At the r2SCAN level, ScIn₂Sn (P4/mmm, no. 123) (no spin) shows a volume of 23.2 A^3/atom.
Experimentally, LiBeN (P21/c) has a volume of 8.58 Å³/atom (diffraction). At the PBE level, LiBeN (P2₁/c, no. 14) shows a volume of 8.0 A^3/atom.
At the r2SCAN level, Ag2ZnCl4 (P21/m) shows a volume of 22.2 A^3/atom.
According to r2SCAN, Li3Pt2Sb2 (I-42d) (no spin) has a volume of 17.1 A^3/atom.
At the PBE level, SrRu₂GaGe (Fdd2, no. 43) shows a volume of 21.0 A^3/atom.
According to PBE, K₂Mn₂S₃ (P2₁/m, no. 11) has a volume of 26.3 A^3/atom.
In experiments on BiOF (P4/nmm), the volume is 14.57 Å³/atom (diffraction). According to HSE06, BiOF (I4/m, no. 87) has a volume of 19.7 A^3/atom.
At the r2SCAN+rVV10 level, PbCl2-type BaBrCl (Pnma) shows a volume of 32.3 A^3/atom.
According to r2SCAN, MgNbO₃F (Pc, no. 7) has a volume of 11.4 A^3/atom.
Experimentally, Sr4Fe4O11 (Cmmm) has a volume of 12.17 Å³/atom (diffraction). According to r2SCAN+U, Sr4Fe4O11 (P4/mmm) has a volume of 12.3 A^3/atom.
At the r2SCAN level, CaZnOSe (P6₃mc, no. 186) shows a volume of 18.7 A^3/atom.
At the r2SCAN level, GdAlC (Cmcm, no. 63) shows a volume of 16.7 A^3/atom.